Simulation summary

Within r2SCAN, CaMo6S8 [R-3] is found to have an atomic volume of 18.7 Å³ per atom.

Within r²SCAN+rVV10, LiAlF4 [P21/c] is found to have an atomic volume of 9.5 Å³ per atom.

wittichenite BiCu3S3 was studied in r2SCAN, where its atomic volume equals 19.2 Å³ per atom. When BiCu3S3 (P212121) is measured, the volume is 19.26 Å³/atom (diffraction).

Within r2SCAN, Ca7PbPt24O48 [Cmmm] is found to have an atomic volume of 12.0 Å³ per atom.

BaRh2Bi2 [P21/m] was studied in r²SCAN+rVV10, where its atomic volume equals 24.7 Å³ per atom.

Within r²SCAN+rVV10, Sb2Se2S [Pnma] is found to have an atomic volume of 27.2 Å³ per atom.

Within r2SCAN, SnTe5 [P2/m] is found to have an atomic volume of 33.2 Å³ per atom.

Within PBEsol, CaCuIn2 [Cmcm] is found to have an atomic volume of 21.5 Å³ per atom. When it is measured, the volume is 22.09 Å³/atom (diffraction).

Ru2P [Pnma] was studied in r2SCAN, where its atomic volume equals 13.1 Å³ per atom. Experiment gives it a volume of 13.09 Å³/atom (diffraction).

TiSi17N24 [Pm] was studied in r2SCAN, where its atomic volume equals 10.6 Å³ per atom.

ScMg2Ni [Cmcm] was studied in r2SCAN, where its atomic volume equals 19.0 Å³ per atom.

CaPdBi [Pnma] was studied in r2SCAN, where its atomic volume equals 24.2 Å³ per atom.

ScTiGe4 [Amm2] was studied in r²SCAN+rVV10, where its atomic volume equals 17.0 Å³ per atom.

Within HSE06, HAs3O6 [P21/c] is found to have an atomic volume of 16.0 Å³ per atom.

Within r2SCAN, Sr3Al2As4 [C2/c] is found to have an atomic volume of 27.0 Å³ per atom.

Within r²SCAN+rVV10, LiAl5 [P6/mmm] is found to have an atomic volume of 18.7 Å³ per atom.

Lu17Al6HfO36 [P1] was studied in r2SCAN, where its atomic volume equals 12.3 Å³ per atom.

Within r²SCAN+rVV10, HfTi2N2 [Immm] is found to have an atomic volume of 12.2 Å³ per atom.

Within PBEsol, Sc3Ni2Si3 [Cmcm] is found to have an atomic volume of 15.3 Å³ per atom. Experimentally, it has a volume of 15.80 Å³/atom (diffraction).

Within r²SCAN+rVV10, Zr3AsTe3 [P21/m] is found to have an atomic volume of 25.9 Å³ per atom.

Within r2SCAN, Ba4SrZr5O15 [R-3m] is found to have an atomic volume of 14.8 Å³ per atom.

Y4AgTe [P21/m] was studied in r²SCAN+rVV10, where its atomic volume equals 27.6 Å³ per atom.

Within r2SCAN, Ba18Sr35HgO54 [P1] is found to have an atomic volume of 18.4 Å³ per atom.

Within r²SCAN+rVV10, CrGa15Bi8P8 [C2] is found to have an atomic volume of 25.0 Å³ per atom.

K2Cu2ThTe4 [C2/m] was studied in r2SCAN, where its atomic volume equals 31.3 Å³ per atom.

Bi2SiSe4 [R-3m] was studied in rev-vdW-DF2, where its atomic volume equals 26.5 Å³ per atom.

ScMnSi [P-62m] was studied in r2SCAN, where its atomic volume equals 16.5 Å³ per atom.

Within r²SCAN+U, Co8GaB15O32 [P1] is found to have an atomic volume of 8.1 Å³ per atom.

Within r2SCAN, MnSn2 [I4/mcm] is found to have an atomic volume of 21.1 Å³ per atom. In the lab, it shows a volume of 19.94 Å³/atom (157 K, diffraction).

Within r2SCAN, K2MnAs2 [Ibam] is found to have an atomic volume of 30.1 Å³ per atom.

Li2MgVSi5O13 [P-1] was studied in r2SCAN, where its atomic volume equals 11.3 Å³ per atom.

Within r2SCAN, Al3Si [Pm-3m] is found to have an atomic volume of 15.3 Å³ per atom.